Computed values

[r2SCAN meta-GGA] tetragonal Y2AuPd3 [P4mm], [100] axis strained by +1.5%, remaining dimensions unchanged: elastic strain energy = 1.784 meV atom⁻¹, uniaxial normal stress (compression negative) = 1.915 GPa
[HSE06+D3(BJ)] MgSn3O4 [I4mm], on the lattice of CdSn3O4: calculated VBM–CBM gap = 1.9 eV
[PET-OMat-S+D3(BJ) (machine-learned potential)] monoclinic C28H20N2O4 [C2/c], at 3 GPa: cell volume per atom = 8 A^3/atom [experiment: C28H20N2O4 (C2/c) at ambient pressure: volume = 9.51 Å³/atom (123 K, diffraction)]
[r2SCAN meta-GGA] tetragonal Mn2Co4SiGe [P4/mmm], +2% equibiaxial strain in (001): unit-cell parameter a = 4.061 angstrom, c-axis length = 5.534 angstrom, ρ = 8.121 g/cc, average nearest-neighbor distance = 2.449 angstrom, minimum first-shell coordination distance d_min of Co = 2.440 angstrom, maximum first-shell Co–neighbour separation r_max = 2.872 angstrom